Calculated properties

## ThNi2Al3 [P6/mmm, no. 191]
r²SCAN, from the Fermi surface results
mean free-carrier plasma frequency ωpl: 4.78 eV

## Ag4Mn3O8 [R32, no. 155]
r²SCAN+U results
net magnetic moment μ: 0.60 μ_B/atom

## Hf2Ti3C4 [C2/m], (001) surface
r²SCAN results
E_surf: 2.34 J/m^2

## CuZn7Sn8As16(101) slab [I-4, no. 82]
r²SCAN results
E_surf: 0.71 J/m^2

## BiScS3 [R3c, no. 161], neutral V_{Bi} center, bismuth chemical potential at its upper limit
r²SCAN results
formation energy: 3.67 eV

## Ba5Bi5O13(103) slab [C2, no. 5]
r²SCAN+rVV10 results
χ (semilocal DFT): 3.39 eV
semi-local DFT ionization potential (IP): 3.79 eV

## Ti5MoN6 [C2/m, no. 12]
r²SCAN results
modulus of rigidity: 181 GPa
Young's modulus: 454 GPa

## Gd2O2Se [P-3m1, no. 164]
r²SCAN results
cell volume per atom: 18.0 A^3/atom
experimental value: volume 17.81 Å³/atom (diffraction)